Computed values

1. gold mercury gallium telluride AuHg2GaTe4 (I-4): DFT (PBEsol) density 7.650 g/cm³, average nearest-neighbor distance 2.702 Å, lattice parameter a 6.364 Å, lattice parameter c 12.63 Å, average nearest-neighbor distance at the 4-coordinate Au site 2.696 Å
2. NaLiGe2Cl6 (R3): DD-RSH-CAM calculated E_g (direct) 5.134 eV
3. intermetallic SrPd3Cu2 (P6/mmm): LDA+SOC density of states N(E) averaged over approximately E_F ± 0.2 eV 0.469 states/eV per atom
4. intermetallic Mn5RuFe4 (P4/mmm): DFT-LDA density of states N(E) averaged over approximately E_F ± 0.2 eV 1.196 states/eV per atom, spin polarization P close to the Fermi level 50.14 %, highest spin moment of any atom 1.937 Bohr magnetons
5. NaCl-type KBr, uniaxial [111] strain of +1.5%: AM05 calculated E_g (direct) 4.515 eV [experimental value: unstrained KBr (Fm-3m): band gap 7.4 eV]
6. HgK2SiTe4 (I-42m), uniaxial [001] strain of +1.5%: PET-MAD-S 1.6 (machine-learned potential) volume 33.7 Å³/atom
7. indium silver antimonide In2AgSb (Amm2), in the In2AuSb lattice: DFT (PBEsol) average nearest-neighbor distance 2.776 Å, average nearest-neighbor distance at the 6-coordinate Ag site 2.791 Å
8. tungsten phosphide WP (I4_1md): MACE-MPA-0 (machine-learned potential) volume 14.2 Å³/atom [experimental value: WP (Pnma): volume 14.39 Å³/atom (diffraction)]
9. potassium plutonium chloride K2PuCl6 (P-3m1): HISS volume 30.1 Å³/atom [experimental value: K2PuCl6 (C2/m): volume 31.14 Å³/atom (diffraction)]
10. intermetallic Ni2AuSn2 (P3m1): WC density of states N(E) averaged over approximately E_F ± 0.2 eV 0.416 states/eV per atom
11. Ti6Ga2C (P4/mmm): rSCAN density of states N(E) averaged over approximately E_F ± 0.2 eV 0.962 states/eV per atom
12. intermetallic Nb4W2CoCu (R-3m): DFT (PBEsol) magnetic moment per atom 0.13 μB per atom
13. MgP2 (Cmce): TM harmonic mean of the directional hole effective masses 0.917 m_0
14. cesium chromium selenide CsCr5Se8 (C2/m), at 0.5 GPa: OFR2 magnetic moment per atom 1.07 μB per atom
15. intermetallic TaCu6Ni2 (C2/m): DFT (PBEsol) volume 11.8 Å³/atom
16. calcium magnesium sulfide Ca2MgS3 (P-3m1): RPA@r²SCAN (remark: doubtful: it includes the strain energy of another functional's geometry) E_f -2.26 eV atom⁻¹
17. RhNi6AgAl8 (Cmmm): r2SCAN meta-GGA (remark: doubtful: it includes the strain energy of another functional's geometry) E_f -0.65 eV atom⁻¹
18. intermetallic TiCo5 (F-43m), under biaxial strain of +2.25% in the (001) plane, other dimensions fixed: MACE-MPA-0 (machine-learned potential) total energy per atom referenced to zero strain 15.85 meV/atom, mean biaxial stress (tension positive) 8.828 GPa
19. VNbO4 (I-4m2): r2SCAN meta-GGA volume 12.2 Å³/atom
20. C6H6In2F2O4 (P-1), at 0.5 GPa: DD-RSH-CAM calculated E_g (direct) 5.878 eV
21. BiCs4SbO5 (Cm): DFT (PBEsol) strong-absorption onset (α = 10 μm⁻¹) 2.904 eV, reflectivity at 589 nm 13.17 %, 589 nm refractive index 2.139, 589 nm extinction coefficient 0.000, 193 nm refractive index 1.987, 193 nm extinction coefficient 0.834
22. CaFe2Si2 (I4/mmm), -3% uniaxial strain along [001]: SOGGA11 calculated electronic band gap 0.00 eV
23. Au2Sn3 (P63/mmc): rev-vdW-DF2 density of states N(E) averaged over approximately E_F ± 0.2 eV 0.441 states/eV per atom
24. rubidium copper chromium telluride RbCuCrTe2 (I-4m2): MACE-MPA-0 (machine-learned potential) lowest optical-branch frequency at the BZ center (negative for an imaginary mode) 51.42 cm^-1
25. intermetallic IrMn3Ag2 (Pm): DFT (PBEsol) shortest center-to-vertex distance in the Ir coordination polyhedron 2.607 Å, longest Ir bond length in the first coordination shell 2.887 Å
26. ordered Al0.5Ga0.5Br3 (Fm-3m): HSE06 hybrid DFT calculated electronic band gap 0.00 eV
27. intermetallic Mn2Fe3Co2 (I4mm): PET-OMat-S (machine-learned potential) (remark: without LO-TO splitting) highest optical phonon frequency at Γ 279 cm^-1
28. intermetallic MgZnSn (P6_3/mmc): r2SCAN meta-GGA density 5.642 g/cm³, average nearest-neighbor distance 2.873 Å, lattice parameter a 4.782 Å, lattice parameter c 6.195 Å, average nearest-neighbor distance at the 3-coordinate Sn site 2.761 Å
29. C34H28N4 (C2/m): HSE06+D3(BJ) lowest optical-branch frequency at the BZ center (negative for an imaginary mode) 30.52 cm^-1
30. KNbS2 (P-6m2): vdW-DF-C09 compression modulus 82 GPa
31. rock-salt HfN (Fm-3m): revTPSS density of states N(E) averaged over approximately E_F ± 0.2 eV 0.298 states/eV per atom, average electron speed at the Fermi level 11.10 10⁵ m/s
32. ZrGeSeTe3 (Cmc2_1): r²SCAN+D3(BJ) lattice parameter a 3.947 Å, b-axis length 16.80 Å, lattice parameter c 10.52 Å, density 5.960 g/cm³, average nearest-neighbor distance 2.645 Å